First-principles data

Q: What does rVV10 give for Zr3Se4Te2 (P3m1)?
A: The volume is 27.8 Å³/atom.

Q: What does PET-OMat-S (machine-learned potential) give for Nb2Co3Al (Cmmm)?
A: The formation energy is -0.22 eV/atom.

Task: estimate the MACE-MPA-0 (machine-learned potential) result for Cu4PtNb (F-43m) (-1.6% biaxial strain in the (110) plane).
Answer: volume 12.8 Å³/atom

Task: estimate the PBEsol result for MgPb2Se3 (P-3m1).
Answer: bulk modulus 57 GPa

Q: What does SCAN+rVV10 give for ordered Mg0.8Zn0.2O (I4/mmm) (+2.4% biaxial strain in the (001) plane)?
A: The calculated band gap is 3.39 eV.

Q: What does PBEsol give for Ni2SiO4 (Fd-3m) (+1.5% biaxial strain in the (111) plane)?
A: The largest spin moment on one atom is 1.580 μB, the energy relative to the unstrained cell is 4.252 meV/atom and the mean in-plane stress, positive in tension is 4.887 GPa.
Experiment gives unstrained Ni2SiO4 (Pnma) an ordered moment of 2.03 μB (for Ni, 2 K, neutron powder diffraction).

Q: What does rVV10 give for Br3F (Cmc2_1) (at 2 GPa)?
A: The calculated smallest direct gap is 1.371 eV.

Q: What does SevenNet-l3i5 (machine-learned potential) give for CaBaBO3F (P-6) (remark: without LO-TO splitting)?
A: The highest zone-center phonon is 1194 cm-1.

Q: What does LDA give for ordered AlP0.4As0.6 (I-4m2) (+2% biaxial strain in the (110) plane, other dimensions held)?
A: The calculated smallest direct gap is 1.507 eV.

Q: What does r2SCAN give for ZnMg5S2Te4 (P3m1) (+2.4% biaxial strain in the (0001) plane, other dimensions held)?
A: The calculated smallest direct gap is 2.188 eV.

Task: estimate the r2SCAN result for GaBP2 (P3m1) (+3% biaxial strain in the (0001) plane).
Answer: calculated band gap 0.54 eV

Q: What does HSE06+BSE give for ZrSnO4 (I-4m2) (+0.8% biaxial strain in the (001) plane)?
A: The binding energy of the lowest direct exciton is 0.441 eV, the energy of the lowest bright exciton is 4.713 eV and the refractive index at 589 nm with excitons is 2.086.

Q: What does PBEsol give for Cs4Zn4AsP3 (Imm2)?
A: The calculated band gap is 0.32 eV.

Q: What does HSE06 give for ordered In0.2Al0.8Sb (Cm) (on the lattice of GaAl4Sb5)?
A: The calculated smallest direct gap is 1.925 eV.

Q: What does r2SCAN give for CuSO4 (I-4)?
A: The formation energy is -1.20 eV/atom.
Experiment gives CuSO4 (Pnma) a formation enthalpy of -184 kcal/mol (298 K, anhydrous crystalline).

Task: estimate the PBEsol result for Al2Pt4ScY (P-6m2) (remark: without LO-TO splitting).
Answer: highest zone-center phonon 317 cm-1

Task: estimate the r2SCAN+D4 result for ordered Mg0.5Zn0.5S0.5Se0.5 (P-4m2) (+2% biaxial strain in the (001) plane).
Answer: static dielectric constant 7.9

Q: What does PET-MAD-S 1.6+D3(BJ) (machine-learned potential) give for ordered In0.875Al0.125P (F-43m)?
A: The shear modulus (Hill average) is 31.70 GPa, the Young's modulus (Hill average) is 82.31 GPa, the elastic constant C11 is 94.27 GPa, the elastic constant C12 is 54.93 GPa, the elastic constant C44 is 43.64 GPa and the Poisson's ratio (Hill average) is 0.298.

Task: estimate the WC result for AuLaOS (Cmme).
Answer: electron effective mass 0.29 m_e

Q: What does PBEsol give for TiAg (Pmma)?
A: The volume is 16.3 Å³/atom.
Experiment gives TiAg (P4/mmm) a volume of 17.17 Å³/atom (diffraction).

Task: estimate the RPA@r2SCAN result for Bi2Ag2O2SSe (P4mm).
Answer: formation energy -0.74 eV/atom

Q: What does r2SCAN give for WVGe2Si2 (C2/m)?
A: The electron-phonon coupling constant λ is 0.219 and the electrons' mean free path at 300 K is 10.37 nm.

Q: What does r2SCAN give for Ga4Se3S5 (P1) (-2.4% biaxial strain in the (001) plane)?
A: The volume is 23.7 Å³/atom.

Q: What does r2SCAN give for SnPbS2 (R-3m) (remark: without LO-TO splitting)?
A: The highest zone-center phonon is 236 cm-1.